First-principles data

Cl3 Cs2 Li1 (space group Cmcm), (110)-oriented surface, 12.6 Å thick film | PBE+D3 | ionisation energy: 5.51 eV
Ga3Al2PAs4 (space group R3m), (11-20) surface, 6.0 Å film | PBE+D3(BJ) | ionisation energy: 5.17 eV
Ga1 P1, (110)-oriented surface, 11.7 Å thick film | GGA-PBEsol | ionisation energy: 5.19 eV [experiment: ionisation energy = 6.01 eV ((110) face)]
Janus SnSSe, 2D form, 3 ML | vdW-DF2 (remark: doubtful) | ionisation energy: 6.52 eV
α-Ga2O3, (0001)-oriented surface, 9.1 Å thick film | PBE+D3 | ionisation energy: 6.83 eV
Cd1 Mg1 S1 Te1 (space group P3m1), (11-20)-oriented surface, 6.5 Å thick film | HSE06@PBE | ionisation energy: 6.30 eV
Sc2 Se2 Te1 (space group I-4m2), (100)-oriented surface, 4.1 Å thick film | GGA-PBEsol | ionisation energy: 5.73 eV
Mg1 N2 Zr1 (space group R-3m), (11-20)-oriented surface, 8.0 Å thick film | GGA-PBEsol | ionisation energy: 3.50 eV
zinc-blende CdS, (110)-oriented surface, 8.4 Å thick film | HSE06@PBE | ionisation energy: 6.68 eV [experiment: CdS (phase not stated): ionisation energy = 6.7 eV (single crystal, (110) face, 1x1 surface)]
In2 Se1 Te1 (space group C2/m), 2D form, 1 monolayer | revTPSS | ionisation energy: 5.26 eV
O3 Tl4 (space group P2_1/m), 2D form, 1 monolayer | LDA | ionisation energy: 4.88 eV
Hf1 S2, 2D form | TPSS | ionisation energy: 6.40 eV